Simulation summary

[DFT (PBE)] Fe4O3F5 [Amm2], -0.75% uniaxial strain along [010]: lattice constant a = 6.070 Å, lattice constant b = 7.036 Å, lattice constant c = 6.387 Å, density = 4.461 g/cm³, mean distance to the nearest neighbour = 1.953 Å, shortest distance from F to its first shell of neighbours = 2.024 Å
[DFT (PBEsol)] Sn4PbS5 [I4/mmm]: lattice constant a = 4.081 Å, lattice constant c = 28.87 Å, density = 5.817 g/cm³, mean distance to the nearest neighbour = 2.841 Å, shortest distance from S to its first shell of neighbours = 2.822 Å, longest distance from S to its first shell of neighbours = 2.958 Å [experimental value: Sn4PbS5 (montesite): density = 5.66 g/cm³ (natural, massive; species status uncertain)]
[DFT (PBEsol)] AlCuPt [I4mm], at a pressure of 3 GPa: lattice constant a = 3.081 Å, lattice constant c = 8.347 Å, density = 11.97 g/cm³, mean distance to the nearest neighbour = 2.550 Å, shortest distance from Pt to its first shell of neighbours = 2.570 Å, longest distance from Pt to its first shell of neighbours = 3.081 Å
[DFT (PBEsol)] HfPbO2S [Pmm2], at a pressure of 16 GPa: lattice constant a = 3.978 Å, lattice constant b = 4.842 Å, lattice constant c = 3.991 Å, density = 9.716 g/cm³, mean distance to the nearest neighbour = 2.237 Å, shortest distance from O to its first shell of neighbours = 1.985 Å
[DFT (PBEsol)] Au2O3 (auric oxide) [Fdd2], at a pressure of 4 GPa: lattice constant a = 10.46 Å, lattice constant b = 12.77 Å, lattice constant c = 3.773 Å, density = 11.65 g/cm³, mean distance to the nearest neighbour = 1.973 Å, shortest distance from O to its first shell of neighbours = 1.955 Å [experimental value: Au2O3 (Fdd2): a = 10.52, b = 12.827, c = 3.838 Å (diffraction, on the paper's own axes); Au2O3 (Fdd2) at ambient pressure: density = 11.33 g/cm³]
[PBE+D3(BJ)] Ga4TeSe2S [R3m], -2.4% biaxial strain in the (0001) plane: lattice constant a = 3.722 Å, lattice constant c = 48.39 Å, density = 5.120 g/cm³, mean distance to the nearest neighbour = 2.450 Å, shortest distance from Ga to its first shell of neighbours = 2.384 Å, longest distance from Ga to its first shell of neighbours = 2.589 Å
[DFT (PBE)] PtNi [P3m1], (11-20) plane strained biaxially by -1.6%: lattice constant a = 2.685 Å, lattice constant c = 12.65 Å, density = 15.77 g/cm³, mean distance to the nearest neighbour = 2.536 Å, shortest distance from Ni to its first shell of neighbours = 2.423 Å, longest distance from Ni to its first shell of neighbours = 2.748 Å
[DFT (LDA)] Sn2CGe [P3m1], at a pressure of 8 GPa: lattice constant a = 3.366 Å, lattice constant c = 15.19 Å, density = 7.178 g/cm³, mean distance to the nearest neighbour = 2.330 Å, mean distance from the Sn site to its first shell of neighbours = 2.337 Å
[DFT (PBEsol)] alpha-quartz silicon dioxide, (11-20) plane strained biaxially by +1.5%: lattice constant a = 4.998 Å, lattice constant c = 5.516 Å, density = 2.528 g/cm³, mean distance to the nearest neighbour = 1.617 Å, shortest distance from Si to its first shell of neighbours = 1.617 Å, longest distance from Si to its first shell of neighbours = 1.621 Å [experimental value: unstrained SiO2 (quartz (low, below 573 C), P3121): a = 4.913, c = 5.404 Å; unstrained SiO2 (quartz, P3121): density = 2.6 g/cm³ (293 K)]
[PBE+U] GdMn4Cu3O12 [Im-3]: lattice constant a = 7.429 Å
[DFT (PBE)] TmCo2Ga3 [Cmcm]: lattice constant a = 9.046 Å, lattice constant b = 7.774 Å, lattice constant c = 5.332 Å
[DFT (PBEsol)] VNaO2 [C2/m], (001) plane strained biaxially by -0.5%: lattice constant a = 5.049 Å, lattice constant b = 2.891 Å, lattice constant c = 5.712 Å, density = 4.424 g/cm³, mean distance to the nearest neighbour = 2.083 Å, shortest distance from O to its first shell of neighbours = 2.006 Å [experimental value: VNaO2 (C2/m): a = 5.222, b = 2.975, c = 5.649 Å (powder, 20 K, diffraction, on the paper's own axes)]
[DFT (LDA)] Zr2SrBaO6 [Pmm2], uniaxial strain ∥ [001]: +2.4%: lattice constant a = 4.100 Å, lattice constant b = 8.193 Å, lattice constant c = 4.245 Å, density = 5.863 g/cm³, mean distance to the nearest neighbour = 2.178 Å, shortest distance from Zr to its first shell of neighbours = 2.025 Å
[DFT (PBEsol)] Co6WTa [P4/mmm], (001) plane strained biaxially by -1.2%: lattice constant a = 3.525 Å, lattice constant c = 7.214 Å, density = 13.31 g/cm³, mean distance to the nearest neighbour = 2.492 Å, shortest distance from Ta to its first shell of neighbours = 2.493 Å, longest distance from Ta to its first shell of neighbours = 2.552 Å
[DFT (PBE)] Co5Ru [P-3m1], (0001) plane strained biaxially by -3.6%: lattice constant a = 2.475 Å, lattice constant c = 24.74 Å, density = 10.02 g/cm³, mean distance to the nearest neighbour = 2.469 Å, shortest distance from Ru to its first shell of neighbours = 2.475 Å, longest distance from Ru to its first shell of neighbours = 2.689 Å
[DFT (PBE)] Al3GaS6 [R3], (0001) plane strained biaxially by -0.8%: lattice constant a = 6.058 Å, lattice constant c = 16.62 Å, density = 3.235 g/cm³, mean distance to the nearest neighbour = 2.383 Å, shortest distance from S to its first shell of neighbours = 2.375 Å, longest distance from S to its first shell of neighbours = 2.571 Å
[DFT (PBEsol)] In2SbBi [P21/m], (001) plane strained biaxially by +2.4%: lattice constant a = 4.982 Å, lattice constant b = 4.947 Å, lattice constant c = 9.422 Å, density = 8.014 g/cm³, mean distance to the nearest neighbour = 3.031 Å, shortest distance from Bi to its first shell of neighbours = 3.089 Å
[PBE+U] Rb2V2OF10 [P2/c]: lattice constant a = 6.703 Å, lattice constant b = 5.726 Å, lattice constant c = 14.88 Å, β of the conventional cell = 104.3 °
[DFT (PBE)] YScInN3 [I4mm]: lattice constant a = 3.345 Å, lattice constant c = 14.17 Å, density = 6.092 g/cm³, mean distance to the nearest neighbour = 2.279 Å, shortest distance from Sc to its first shell of neighbours = 2.235 Å, longest distance from Sc to its first shell of neighbours = 2.365 Å
[DFT (r2SCAN)] AlGaBN3 [P3m1], at a pressure of 3 GPa: lattice constant a = 2.955 Å, lattice constant c = 7.264 Å, density = 4.522 g/cm³, mean distance to the nearest neighbour = 1.726 Å, shortest distance from B to its first shell of neighbours = 1.509 Å, longest distance from B to its first shell of neighbours = 1.509 Å
[DFT (PBE)] Lu5Fe2C7 [Cmmm]: lattice constant a = 7.625 Å, lattice constant b = 13.79 Å, lattice constant c = 3.402 Å
[DFT (r2SCAN)] Si2GeSn [P3m1], (0001) plane strained biaxially by -4.5%: lattice constant a = 3.849 Å, lattice constant c = 14.02 Å, density = 4.570 g/cm³, mean distance to the nearest neighbour = 2.418 Å, shortest distance from Sn to its first shell of neighbours = 2.575 Å, longest distance from Sn to its first shell of neighbours = 2.735 Å
[DFT (PBE)] K2NiGaAs2 [Cmce]: lattice constant a = 11.71 Å, lattice constant b = 20.51 Å, lattice constant c = 5.597 Å
[PBE+U] SrV4O8 [C2/m]: lattice constant a = 10.51 Å, lattice constant b = 5.915 Å, lattice constant c = 6.975 Å, β of the conventional cell = 120.6 °
[DFT (r2SCAN)] LaBiAl2O6 [I-42m], -1% uniaxial strain along [001]: lattice constant a = 5.342 Å, lattice constant c = 7.540 Å, density = 7.684 g/cm³, mean distance to the nearest neighbour = 2.014 Å, shortest distance from La to its first shell of neighbours = 2.507 Å, longest distance from La to its first shell of neighbours = 2.847 Å
[DFT (PBEsol)] Zr2Hf3C5 [R-3m]: lattice constant a = 3.275 Å, lattice constant c = 40.11 Å, density = 10.40 g/cm³, mean distance to the nearest neighbour = 2.313 Å, shortest distance from Zr to its first shell of neighbours = 2.326 Å, longest distance from Zr to its first shell of neighbours = 2.330 Å
[DFT (r2SCAN)] Si3GeSn2 [Imm2], uniaxial strain ∥ [001]: -1.6%: lattice constant a = 4.116 Å, lattice constant b = 4.149 Å, lattice constant c = 17.41 Å, density = 4.403 g/cm³, mean distance to the nearest neighbour = 2.476 Å, shortest distance from Ge to its first shell of neighbours = 2.440 Å
[PBE+D3(BJ)] GaInS2 [P-6m2]: lattice constant a = 3.733 Å, lattice constant c = 15.83 Å, density = 4.324 g/cm³, mean distance to the nearest neighbour = 2.445 Å, shortest distance from In to its first shell of neighbours = 2.499 Å, longest distance from In to its first shell of neighbours = 2.779 Å
[DFT (r2SCAN)] GeSnN2 [R-3m], at a pressure of 7.5 GPa: lattice constant a = 3.249 Å, lattice constant c = 16.26 Å, density = 7.349 g/cm³, mean distance to the nearest neighbour = 2.269 Å, shortest distance from N to its first shell of neighbours = 2.219 Å, longest distance from N to its first shell of neighbours = 2.418 Å
[PBE+U] CrCaNaF6 [P-31c]: lattice constant a = 5.504 Å, lattice constant c = 9.613 Å
[DFT (r2SCAN)] SnCuAg2 [Pmn21], (001) plane strained biaxially by -0.5%: lattice constant a = 4.619 Å, lattice constant b = 4.983 Å, lattice constant c = 5.988 Å, density = 9.591 g/cm³, mean distance to the nearest neighbour = 2.821 Å, shortest distance from Ag to its first shell of neighbours = 2.813 Å
[DFT (PBEsol)] Zn3CdMg2O6 [R3]: lattice constant a = 5.736 Å, lattice constant c = 15.71 Å, density = 5.043 g/cm³, mean distance to the nearest neighbour = 1.982 Å, shortest distance from Cd to its first shell of neighbours = 2.157 Å, longest distance from Cd to its first shell of neighbours = 2.198 Å